Calculated properties

mBJ gives BeCdSSe (R3m) a theoretical band gap of 2.11 eV.

BEEF-vdW gives rhombohedral MgTl2Se4 (R-3m) a cell volume per atom of 31.0 Å³ per atom.

PET-MAD-S 1.6 (machine-learned potential) gives BeHg3S4 (P-43m) a min. optical phonon freq. at Γ (imag. as negative) of 27.34 1/cm.

DFT-HSE06 gives TiWS2Te2 (P3m1) (remark: doubtful: it includes the strain energy of another functional's geometry) a formation energy from the elements of -0.71 eV atom⁻¹.

DFT-PBEsol gives tetragonal SrRu2P2 (I4/mmm) a D(E) averaged from about 0.2 eV below to about 0.2 eV above EF of 0.326 states/eV per atom, an isotropically averaged Drude plasma energy of 3.853 eV, an ab-plane unscreened plasma frequency of 3.865 eV, an intraband plasma frequency ωp (E ∥ c) of 3.828 eV, a direction-averaged ρλ of 19.50 10⁻¹⁶ Ω m² and a basal-plane ρλ of 19.44 10⁻¹⁶ Ω m².

PET-OMAD-S (machine-learned potential) gives orthorhombic Ga5P2As2Sb (Imm2) (remark: without LO-TO splitting) an ω_max(Γ) of 342 1/cm.

HSE06+BSE gives orthorhombic YO2 (Immm) (in the unit cell of LaO2) an Eb (lowest direct exciton) of 1.619 eV, an optical gap (lowest bright exciton) of 3.168 eV and a n at 589 nm including e–h interaction of 2.017.

PET-OMAD-S (machine-learned potential) predicts that tetragonal Ba2GaTaO6 (P4/mmm) has a Voigt–Reuss–Hill shear modulus of 97.01 GPa, a polycrystalline Young's modulus (Hill) of 240.2 GPa, an elastic constant C11 of 312.8 GPa, an elastic constant C12 of 97.13 GPa, an elastic constant C13 of 95.32 GPa and an elastic constant C33 of 203.1 GPa.

SOGGA gives MoW2RuCN (Imm2) a cell volume per atom of 11.8 Å³ per atom.

DFT-PBEsol gives monoclinic Cs2Cd2SnTe4 (C2/m) (-3% [100] uniaxial strain) an E_strain of 3.952 meV atom⁻¹ and a σ (uniaxial, tension positive) of -1.157 GPa.

CHGNet 0.3.0 (machine-learned potential) gives fluorite-type cobalt disilicide (Fm-3m) (+2% equibiaxial strain in (111), other strain components zero) an E_strain of 11.38 meV atom⁻¹ and an average in-plane stress (tensile positive) of 6.840 GPa.

DFT-PBEsol gives hexagonal Zr2VC (P-6m2) a formation energy from the elements of -0.30 eV atom⁻¹.

DFT-PBEsol predicts that HgSc2Se4 (P-42m) (remark: doubtful) has a mean clamped-ion dielectric constant of 7.700 and a static refractive index n(0) averaged over directions of 2.775.

PBEsol+DMFT predicts that orthorhombic WV3C4 (Amm2) (in the unit cell of WSi3C4) has a maximum long-time d-shell magnetic moment in the paramagnetic phase of 0.186 Bohr magnetons, a maximum short-time (τ = 0) d-shell moment of 1.701 Bohr magnetons and a quasiparticle mass enhancement factor m*/mb of 1.181.

DFT-r2SCAN gives monoclinic Sc3BiAs4O16 (P2) a crystal density of 5.503 g/cc, a mean NN distance of 1.790 Å, an a of 4.754 Å, a lattice parameter b of 11.35 Å, a unit-cell edge length c of 5.030 Å and a lattice parameter β (conventional cell) of 90.94 degrees.

DFT-PBEsol predicts that trigonal Cd2HgZn3S6 (P3m1) (+1% (10-10) biaxial strain) has an E_strain of 1.442 meV atom⁻¹ and an average in-plane stress (tensile positive) of 1.049 GPa.

PET-OMat-S (machine-learned potential) predicts that tetragonal Y4Ti4Sn3Ge (I4mm) has a compression modulus of 75 GPa.

DFT-HSE06 predicts that monoclinic MgCd2Te3 (Pm) has an avg. distance from Mg to its 4 NNs of 2.802 Å and an avg. distance from Cd to its 4 NNs of 2.841 Å.

DFT-PBEsol gives cubic KNaBaSn (F-43m) (remark: without LO-TO splitting) an ω_max(Γ) of 136 1/cm.

DFT-PBEsol predicts that tetragonal Li3CuCl4 (I-42m) has a cell volume per atom of 19.6 Å³ per atom.

DFT-PBEsol predicts that rhombohedral KClF6 (R-3) (+1.5% [11-20] uniaxial strain) (remark: without LO-TO splitting) has an ω_max(Γ) of 583 1/cm.

DFT-PBEsol gives trigonal zinc nitride (P-3m1) a cell volume per atom of 10.8 Å³ per atom.

DFT (LDA) gives NbVAu2 (P4/mmm) (-1.5% biaxial strain in the (110) plane) a theoretical band gap of 0.00 eV.

DFT-r2SCAN gives cubic aluminum nitride (F-43m) (+4.5% [001] uniaxial strain) a cell volume per atom of 10.6 Å³ per atom. When unstrained AlN (P63mc) is measured, the volume is 10.43 Å³/atom (diffraction).

MN15-L predicts that tetragonal RbK2OCl (P4/mbm) has a reflectance at 589 nm of 7.054 %, an index of refraction at 589 nm of 1.691, an absorption index k at 589 nm of 0.189, an index of refraction at 193 nm of 1.741 and an absorption index k at 193 nm of 0.524.

DFT-PBEsol gives wurtzite GaN (P63mc) a Debye temperature ΘD from the average sound velocity of 618.1 K. Experimentally, it has a Debye temperature of 600 K (wurtzite).

HISS predicts that ZrNbAs (I4/mmm) (+1.6% biaxial strain in the (001) plane) has a theoretical band gap of 0.00 eV.

DFT-HSE06 gives rhombohedral tellurium (R-3) (at p = 0.5 GPa) a cell volume per atom of 35.9 Å³ per atom. As measured, Te (P3221) at ambient pressure has a volume of 33.77 Å³/atom (diffraction).

DFT-PBEsol predicts that tetragonal niobium disulfide (P42/mnm) (at p = 2.5 GPa) has an a of 5.967 Å, a unit-cell edge length c of 3.267 Å, a crystal density of 4.483 g/cc, a mean NN distance of 2.400 Å and an average distance from the S site to its 3 nearest neighbors of 2.420 Å. Measurements on NbS2 (rhombohedral, R3m) at ambient pressure find a density of 4.4 g/cm³ (298 K).

DFT-r2SCAN gives trigonal V2TaNbN4 (P3m1) a cell volume per atom of 11.7 Å³ per atom.

DFT (LDA) predicts that Rb2Au2SeS (Amm2) has a cell volume per atom of 28.1 Å³ per atom.

HISS gives tetragonal Ti2CoAl3 (P4/mmm) a D(E) averaged from about 0.2 eV below to about 0.2 eV above EF of 0.377 states/eV per atom, a Voigt–Reuss–Hill shear modulus of 110.0 GPa, a polycrystalline Young's modulus (Hill) of 262.6 GPa, an elastic constant C11 of 298.1 GPa, an elastic constant C12 of 59.02 GPa and an elastic constant C13 of 90.33 GPa.